Simulation summary

r²SCAN run on WMo, (001)-cut slab, ~13 Å thick ({110} of the parent cubic lattice), outermost Mo replaced by Re finished: work function = 4.94 eV
r²SCAN run on (110) gamma-copper monoiodide surface (F-43m, #216), 18.9 Å thin film finished: calculated band gap = 1.93 eV; vs observed: bulk CuI (γ, F-43m): band gap 3.1 eV (direct)
LDA run on MgCdCl4 (P2/c, #13), 2D sheet, 1-layer slab (remark: doubtful: it includes the strain energy of another functional's geometry) finished: formation energy = -1.63 eV/atom
PW91 run on Ti2IrPtSi4 (Pm, #6) finished: density of states within about 0.4 eV of the Fermi level = 0.482 states/eV per atom
PBE run on Al (Fm-3m), (111) surface, 4.7 Å film finished: work function = 4.17 eV; vs observed: work function 4.25 eV (single crystal, (111) face, clean surface)
r²SCAN run on (111) antifluorite dimagnesium plumbide surface, 8.0 Å thin film (remark: doubtful: it includes the strain energy of another functional's geometry) finished: surface energy = 0.46 J/m2
rev-vdW-DF2 run on WMoSeTe3 (P-3m1, #164), bismuth at the tellurium position (site 2 of 3), 1 out of 18 finished: substitution energy = 1.44 eV
PBEsol run on (10-10) hexagonal nickel monoselenide surface (P63/mmc, #194), 9.5 Å thin film finished: density of states within about 0.2 eV of the Fermi level = 0.667 states/eV per atom
HSE06@PBE run on (100) PbCdSe2 surface (Pmn21, #31), 8.1 Å thin film finished: calculated band gap = 1.82 eV
r²SCAN run on (100) anatase hafnium(IV) oxide surface (I41/amd, #141), 6.0 Å thin film finished: ionization energy = 6.71 eV
LDA run on VSnS4 (P2/m, #10), 2D sheet, 2 monolayers finished: density of states within about 0.2 eV of the Fermi level = 0.417 states/eV per atom, spin polarisation near the Fermi level = 46.93 %, largest spin moment on one atom = 0.648 μB
HSE06@PBE run on layered hexagonal AlN (P63/mmc), (10-10) surface, 11.5 Å film finished: electron affinity = 2.60 eV; vs observed: AlN (phase not stated): electron affinity 1.9 eV (clean surface, approximate)
PBE run on GaAlSb2 (P3m1, #156), neutral aluminum-site vacancy (site 3 of 3), simulation box of 36 atoms (remark: doubtful) finished: net spin moment of the cell = 0.970 μB
PBEsol run on FeB-type titanium monosilicide (Pnma, #62) finished: lattice constant a = 6.454 Å, lattice constant b = 3.620 Å, lattice constant c = 4.963 Å; vs observed: a = 6.55, b = 3.64, c = 4.99 Å (published cell of synthetic TiSi, on the paper's own axes)
LDA run on Co3Ni4Sn4 (P3m1, #156) finished: density of states within about 0.4 eV of the Fermi level = 0.931 states/eV per atom, largest spin moment on one atom = 0.000 μB
SevenNet-l3i5 (machine-learned potential) run on δ-Pd2Al3, nickel at the palladium position, 1 out of 12 finished: substitution energy = 0.52 eV
PBEsol run on CoNi3Si4 (Pm, #6), neutral silicon-on-nickel antisite (site 3 of 3), supercell size: 32 atoms, reference: pure elements finished: formation energy = 2.36 eV
PBE+D3(BJ) run on Sn2STe3 (P2/m, #10) finished: density = 6.401 g/cm³, mean distance to the nearest neighbour = 2.882 Å, lattice constant a = 7.120 Å, lattice constant b = 4.111 Å, lattice constant c = 11.56 Å, β of the conventional cell = 90.44 °
rSCAN run on AgCuNiAl (F-43m, #216), neutral silver-on-copper antisite, supercell size: 32 atoms, reference: pure elements (remark: doubtful: it includes the strain energy of another functional's geometry) finished: formation energy = 0.29 eV
PBE run on (100) rutile tungsten(IV) oxide surface (P42/mnm, #136), 7.5 Å thin film finished: surface energy = 1.54 J/m2
HSE06@PBE run on MgZnO2 (Pmmn, #59) finished: calculated smallest direct gap = 4.772 eV; vs observed: MgZnO2 (alloy, P63mc): band gap 4.5 eV (film)
PBE0@PBE run on 3R-molybdenum(IV) selenide (R3m, #160), 2D sheet, 4 monolayers finished: calculated smallest direct gap = 2.620 eV; vs observed: bulk MoSe2 (2H, P63/mmc): smallest direct gap 1.6 eV
PBE+D3 run on (010) Bi3SbSeTe5 surface (Cm, #8), 8.6 Å thin film finished: electron affinity = 4.14 eV
r²SCAN run on (110) CuSnAs2 surface (I-42d, #122), 8.2 Å thin film (remark: doubtful: it includes the strain energy of another functional's geometry) finished: surface energy = 0.67 J/m2
PBEsol run on HfNbO4 (I41/amd) (remark: doubtful: it includes the strain energy of another functional's geometry) finished: formation energy = -2.95 eV/atom
PBE run on (0001) hexagonal gadolinium sesquioxide surface, 11.7 Å thin film finished: largest spin moment on one atom = 6.884 μB
PBEsol run on ThOs2Si2 (I4/mmm, #139), ruthenium at the osmium position, 1 out of 10 finished: density of states within about 0.4 eV of the Fermi level = 0.492 states/eV per atom
PBE+rVV10L run on C54 titanium digermanide finished: density of states within about 0.2 eV of the Fermi level = 0.356 states/eV per atom
r²SCAN run on WSi2, (001) film, about 8 Å thick, with As for the outermost Si finished: density of states within about 0.2 eV of the Fermi level = 0.709 states/eV per atom
LDA+U run on Sc2InCu3O6 (C2/m) finished: volume = 12.6 Å³/atom
LDA run on ε-Cu3Sn (Pmmn), (100) surface, 4.3 Å film (remark: doubtful: it includes the strain energy of another functional's geometry) finished: surface energy = 1.25 J/m2
PBE run on (110) TiTaRu2 surface (P4/mmm, #123), 6.6 Å thin film finished: density of states within about 0.2 eV of the Fermi level = 0.782 states/eV per atom